First-principles data

With rVV10, we obtain for trigonal Al$_{6}$CuPt$_{2}$ (No. 164) a heat of formation of -0.63 eV/atom.
Calculations on tetragonal Zn$_{3}$Pt (No. 123) with TPSS yield a computed E$_{gap}$ of 0.00 eV.
Calculations on rhombohedral GaIn$_{2}$Y$_{2}$N$_{5}$ (No. 166) (-1.5% isotropic strain within the (10$\bar{1}$0) plane) with DFT-HSE06 yield an a of 3.353 angstrom, a lattice parameter c of 38.85 angstrom, a density of 7.320 g/cm3, a mean distance to the closest neighbouring atom of 2.276 angstrom, a smallest first-neighbour distance of nitrogen of 2.185 angstrom and a longest center-to-vertex distance in the N coordination polyhedron of 2.372 angstrom.
Calculations on HfCl2IBr (Pc) with rVV10 yield a volume of 32.3 Å^3/atom.
With RPA@r2SCAN, we obtain for cubic AlIrHfMg (No. 216) a heat of formation of -0.65 eV/atom.
Calculations on NbFeIr6 (P-6m2) with PET-OMat-S (machine-learned potential) (remark: not the ground state) yield a polycrystalline shear wave velocity of 2.689 km s⁻¹ and a Debye temperature derived from elastic moduli of 365.5 K.
Calculations on tetragonal ordered HgS$_{0.25}$Se$_{0.5}$Te$_{0.25}$ (No. 123) with DFT-r2SCAN yield a DOS within ~0.2 eV of E$_{F}$ of 0.530 states/eV per atom.
Calculations on TiCrNiAl (F-43m) (-2.4% uniaxial strain along [001]) with AM05 yield a DOS within ~0.2 eV of E$_{F}$ of 1.444 states/eV per atom, a Fermi velocity averaged over the Fermi surface of 1.243 10⁵ m/s, a spin polarization around the Fermi energy of -75.74 %, a maximum local spin moment of 1.022 μ_B, a strain energy of 2.779 meV/atom and a uniaxial stress σ (positive in tension) of -3.127 GPa.
With DFT-r2SCAN, we obtain for tetragonal Rh$_{2}$TiV$_{3}$ (No. 99) a volume of 13.8 Å^3/atom.
Calculations on cubic GaAuNi$_{2}$ (No. 225) with PBEsol+DMFT yield a long-time d-shell moment in the paramagnet (maximum over sites) of 0.088 μ_B, a max. instantaneous d moment of 0.980 μ_B and a quasiparticle mass renormalization of 1.428.
Calculations on tetragonal ZrBaN$_{2}$ (No. 122) with DFT-PBEsol yield an average high-frequency dielectric constant of 6.993, a direction-averaged n(0) of 2.644 and a Δn (n$_{e}$ − n$_{o}$) of -0.152.
With DSH, we obtain for LiZnBiF6 (P3) a computed lowest direct band-gap energy E$_{dir}$ of 8.804 eV.
Calculations on ZnSiO3 (Amm2) (on the lattice of ZnGeO3) with DFT-PBEsol (remark: without LO-TO splitting) yield a top zone-centre optical mode of 906 cm⁻¹.
With TASK, we obtain for InAlGa2As4 (Cm) a computed E$_{gap}$ of 1.60 eV.
Calculations on cubic InAu$_{3}$ (No. 221) with DFT-r2SCAN yield a min. optical phonon freq. at Γ (imag. as negative) of 44.39 cm⁻¹.
Calculations on triclinic KB$_{3}$S$_{5}$ (No. 1) (-1.2% uniaxial deformation along [010]) with MACE-MPA-0 (machine-learned potential) yield a min. optical phonon freq. at Γ (imag. as negative) of 68.83 cm⁻¹.
With DFT-r2SCAN, we obtain for Sc3RhAl3Si2 (P-62m) a heat of formation of -0.91 eV/atom.
Calculations on trigonal Ta$_{2}$Si$_{3}$C$_{5}$ (No. 156) (-0.75% uniaxial deformation along [0001]) with DFT-r2SCAN yield a computed E$_{gap}$ of 0.00 eV.
With HSE06+D3(BJ), we obtain for rhombohedral ZrTe$_{2}$ (No. 166) (P = 4.5 GPa) (remark: without LO-TO splitting) a top zone-centre optical mode of 254 cm⁻¹.
With DFT-PBEsol, we obtain for tetragonal ordered CdS$_{0.5}$Te$_{0.5}$ (No. 115) (+1.2% uniaxial deformation along [100]) a strain energy of 0.552 meV/atom and a uniaxial stress σ (positive in tension) of 0.538 GPa.
With DFT-PBEsol, we obtain for tetragonal GaAg$_{3}$Ca (No. 107) a heat of formation of -0.22 eV/atom.
Calculations on AlPSiSe (P3m1) with r2SCAN+D3(BJ) yield a volume of 22.5 Å^3/atom.
Measurements on RuTaSi (Ima2) find a band gap of 0 eV (a metal, no gap). With PBEsol+DMFT, we obtain for orthorhombic RuTaSi (No. 63) a computed E$_{gap}$ of 0.00 eV.
Calculations on cubic GaPd$_{2}$Mn (No. 225) with DFT-HSE06 yield a DOS within ~0.2 eV of E$_{F}$ of 0.347 states/eV per atom, a spin polarization around the Fermi energy of -13.40 % and a maximum local spin moment of 4.432 μ_B.